AuCu3-type ScIn3, +2% equibiaxial strain in (001) | DFT (PBEsol) | mean atomic volume 22.6 A^3/atom; vs experiment: unstrained ScIn3 (Pm-3m): volume 22.18 Å³/atom (diffraction)
CuBiSe2 (#160) | MACE-MPA-0 (machine-learned potential) | mean atomic volume 27.5 A^3/atom
ScTaN2F2 (#115) | DFT (PBE) | mean atomic volume 11.6 A^3/atom
HfMoN2 (#174) | DFT (PBE) | mean atomic volume 11.7 A^3/atom
SnPb2S3 (#139) | AM05+SOC | mean atomic volume 25.0 A^3/atom
InYAl2N4 (#25) | PET-OMAD-S (machine-learned potential) | mean atomic volume 12.7 A^3/atom
TiTa5Ru6 (#10) | PET-OMAD-S (machine-learned potential) | mean atomic volume 15.2 A^3/atom
Cu2PdSn (#11), -1% equibiaxial strain in (001) | PET-OMAD-S (machine-learned potential) | mean atomic volume 14.4 A^3/atom
CsRbPtI6 (#216), -2.4% equibiaxial strain in (111) | CHGNet 0.3.0 (machine-learned potential) | mean atomic volume 42.2 A^3/atom
ordered Zr0.25Ti0.75O2 (#3), -0.8% axial strain in the [001] direction | MACE-MPA-0 (machine-learned potential) | mean atomic volume 11.1 A^3/atom
LaMn2Ge2 (#139), (001)-layered antiferromagnetic order | DFT (PBEsol) | mean atomic volume 17.5 A^3/atom
KHg4As3 (#123) | DFT (PBEsol) | mean atomic volume 23.7 A^3/atom